Compound  Space group  System  measured  Functional  Result
Sb2 Se5 Sn2  No. 164  -  Sb2 Se5 Sn2 (phase not stated): formation enthalpy -338.6 kJ/mol (298 K, EMF)  r2SCAN+rVV10  formation energy -0.3 eV per atom
C2 Mo2 Ti1  No. 63  -  -  r²SCAN  lowest zone-center optical phonon frequency 134 cm-1; maximum phonon frequency ω_max at the Gamma point (no NAC) 667 cm-1
Ta3WN4  P-6m2  -  -  r²SCAN  spin polarization of the current (negative for minority spin) 0.00 %; minimum plasma frequency over all directions 4.16 eV; maximum plasma frequency over all directions 4.47 eV; resistivity–MFP product 12.9 10⁻¹⁶ Ω m²; ρ_0λ along the optimal transport axis 12.6 10⁻¹⁶ Ω m²; product of bulk resistivity and mean free path along the least favourable axis 13.6 10⁻¹⁶ Ω m²
wurtzite MgS  No. 186  (21-30)-oriented surface  -  r2SCAN+rVV10  specific surface energy 0.8 J/m²
In3Ge(PF6)3ClF  P1  -  -  r²SCAN  bulk elastic modulus 10 GPa
Cu1 O4 Pb1 Si1 Tl1  No. 7  -  -  r2SCAN+U  elastic shear modulus 15 GPa; elastic modulus (E) 38 GPa
O3 Ta1 Zn1  No. 2  (100)-oriented surface  -  r²SCAN  specific surface energy 0.7 J/m²
Ag6 Be2 Se12 Si3 Zn1  No. 82  -  -  r²SCAN  mean atomic volume 23 Å^3/atom
CdInSbTe  R3m  -  -  G0W0 with spin-orbit coupling  calculated VBM–CBM gap 0.6 eV
Ag2 Ge1 Se2 Te1  No. 36  temperature: 600, bands: hse06, carriers: holes, doping: 19  -  strained cells' levels (r2SCAN, without spin-orbit coupling)  DP constant for holes 3.1 eV
Bi1 Nd2 O2  No. 139  -  -  r2SCAN+rVV10  mean atomic volume 22 Å^3/atom
K1 O5 Ta1 Ti1  No. 62  -  -  Boltzmann equation in r2SCAN  proportion of κ_L due to wave-like phonon tunnelling at room temperature (Boltzmann equation, r2SCAN) 17.63 %; max-to-min anisotropy ratio of the phonon thermal conductivity at room temperature from r²SCAN BTE calculations 4.90; minimum over directions of the lattice thermal conductivity κ_l at room temperature from r2SCAN Boltzmann transport 0.88 W/m-K; mean phonon Γ/ω at room temperature (r2SCAN BTE) 3.39 %; r2SCAN direction-averaged lattice thermal conductivity κ_L at room temperature 2.4 W/m-K
Ba1 Cd1 F7 Ga1  No. 15  temperature: 300  -  Boltzmann equation in r2SCAN  isotropic average of the lattice thermal conductivity tensor at room temperature (Boltzmann transport, r2SCAN meta-GGA) 0.85 W/m-K; minimum over directions of the lattice thermal conductivity κ_l at room temperature from r2SCAN Boltzmann transport 0.75 W/m-K; max-to-min anisotropy ratio of the phonon thermal conductivity at room temperature from r²SCAN BTE calculations 1.21; mean relative phonon linewidth at room temperature (r2SCAN) 7.1 %; r2SCAN coherence fraction κ_C/(κ_P + κ_C) at room temperature 56 %
Ge1 O2  No. 162  temperature: 300  Ge1 O2 (P42/mnm): thermal conductivity 52.9 W/(m K) (film, 1100 nm, along c, 300 K, time-domain thermoreflectance)  r²SCAN  c-axis lattice thermal conductivity at room temperature from the Boltzmann transport equation with r2SCAN 25.06 W/m-K; relative increase in r²SCAN κ_lat at room temperature on removing phonon-isotope scattering 3.4 %
Co1 Mo1 N2  No. 194  -  -  r²SCAN  bulk elastic modulus 277 GPa
Br3 Cl16 Li1 Rb4 Sn8 Te1  No. 1  -  -  HSEsol  calculated E_g^dir 3.00 eV; calculated band-gap energy (incl. SOC) 2.84 eV; volumetric mass density 3.79 g/cm^3; ΔE vs. competing phases 30 meV per atom